{"formula": "monoclinic K3CrMo2O6", "sg": "C2/m", "xc": "PET-OMat-S (machine-learned potential)", "remark": "not the ground state; doubtful: it relaxed to a cell whose proportions differ from the given one's by over 8%", "volume [A^3/atom]": 13.9}
{"formula": "AlTaO4", "sg": "Cmmm", "xc": "HISS", "volume [A^3/atom]": 10.2, "lab value": "AlTaO4 (C2/m): volume = 11.73 Å³/atom (diffraction)"}
{"formula": "W2Mo2GeSi7", "sg": "P4mm", "xc": "DFT-PBEsol", "volume [A^3/atom]": 13.5}
{"formula": "tetragonal ordered Zn0.5Hg0.5Sn0.5Ge0.5P2", "sg": "I-4", "xc": "DFT-r2SCAN", "volume [A^3/atom]": 22.5}
{"formula": "monoclinic ordered Cs0.5Rb0.5AuClF2", "sg": "Cm", "xc": "rev-vdW-DF2", "volume [A^3/atom]": 25.5}
{"formula": "KLi2Bi", "sg": "Pmmn", "xc": "WC", "volume [A^3/atom]": 28.7}
{"formula": "tetragonal Hf4RhZn", "sg": "P4/mmm", "xc": "optB86b-vdW", "volume [A^3/atom]": 18.9}
{"formula": "tetragonal Ca2H2BrI", "sg": "P4mm", "xc": "PBEsol+D3(BJ)", "remark": "doubtful: it relaxed to a cell whose proportions differ from the given one's by over 8%", "volume [A^3/atom]": 19.0}
{"formula": "trigonal ordered W0.75Mo0.25S0.75Se1.25", "sg": "P3m1", "xc": "DFT (LDA)", "volume [A^3/atom]": 18.7}
{"formula": "wurtzite-derived Mg2PN3", "case": "+2% (100) biaxial strain", "xc": "DFT-PBEsol", "volume [A^3/atom]": 11.1, "lab value": "unstrained Mg2PN3 (Cmc21): volume = 10.87 Å³/atom (diffraction)"}
{"formula": "LaNiO4", "sg": "P-1", "case": "+2% uniaxial strain along [001]", "xc": "HISS", "volume [A^3/atom]": 12.8}
{"formula": "monoclinic CaLa3Cd4Si4", "sg": "C2/m", "xc": "MACE-MPA-0 (machine-learned potential)", "volume [A^3/atom]": 24.8}
{"formula": "monoclinic ordered Hf0.5Zr0.5S2", "sg": "P2/m", "case": "[010] axis strained uniaxially by -3%", "xc": "rVV10", "volume [A^3/atom]": 22.7}
{"formula": "tetragonal ZrIrCuZn", "sg": "I-4m2", "xc": "DFT-HSE06", "volume [A^3/atom]": 15.4}
{"formula": "tetragonal La2PTe", "sg": "P4/mmm", "xc": "WC", "volume [A^3/atom]": 29.8}
{"formula": "tetragonal PtNiCuAl3", "sg": "P4mm", "xc": "MACE-MPA-0 (machine-learned potential)", "volume [A^3/atom]": 13.2}
{"formula": "trigonal HfTi2Te6", "sg": "P-31m", "xc": "r2SCAN+rVV10", "volume [A^3/atom]": 28.5}
{"formula": "Cu4Ni2Sn3Sb3", "sg": "R32", "case": "+2% biaxial strain in the (11-20) plane", "xc": "PET-OMat-S (machine-learned potential)", "volume [A^3/atom]": 19.0}
{"formula": "orthorhombic HfZrCoNi", "sg": "Amm2", "xc": "r2SCAN+rVV10", "volume [A^3/atom]": 15.8}
{"formula": "tetragonal K2HgTe2", "sg": "I4/mmm", "xc": "r2SCAN+D3(BJ)", "volume [A^3/atom]": 44.7}
{"formula": "Ba4In3Ga3Si2", "sg": "Imm2", "xc": "DFT-HSE06", "volume [A^3/atom]": 30.8}
{"formula": "orthorhombic ZnRuGa", "sg": "Pmmm", "xc": "DFT (LDA)", "volume [A^3/atom]": 16.0}
{"formula": "Ba3Ti2O7", "sg": "Fmm2", "case": "-2.25% uniaxial strain along [010]", "xc": "DFT-r2SCAN", "volume [A^3/atom]": 14.3}
{"formula": "Ni3S", "sg": "Cmcm", "case": "+4.5% biaxial strain in the (001) plane", "xc": "DFT-HSE06", "volume [A^3/atom]": 11.7}
{"formula": "monoclinic Pb5SnTe6", "sg": "C2/m", "case": "+0.75% (100) biaxial strain", "xc": "DFT-HSE06", "volume [A^3/atom]": 34.4}
{"formula": "monoclinic YZrAs2", "sg": "C2/m", "xc": "DFT-r2SCAN", "volume [A^3/atom]": 22.2}
{"formula": "Li2SnGeS4", "sg": "I-42m", "xc": "DFT-r2SCAN", "volume [A^3/atom]": 20.4}
{"formula": "rhombohedral LuSc2AlO6", "sg": "R3", "xc": "DFT-PBEsol", "volume [A^3/atom]": 11.2}
{"formula": "orthorhombic V2CN", "sg": "Amm2", "xc": "vdW-DF-cx", "volume [A^3/atom]": 9.4}
{"formula": "tetragonal NiCoS2", "sg": "P-4m2", "xc": "r2SCAN+rVV10", "volume [A^3/atom]": 16.2}
{"formula": "In5NAs3Sb", "sg": "R3m", "case": "at 2 GPa", "xc": "BEEF-vdW", "volume [A^3/atom]": 27.5}
{"formula": "monoclinic ordered FrTlI1.5Br0.5", "sg": "Pm", "case": "[001] axis strained uniaxially by -1%", "xc": "DFT-PBEsol", "volume [A^3/atom]": 47.1}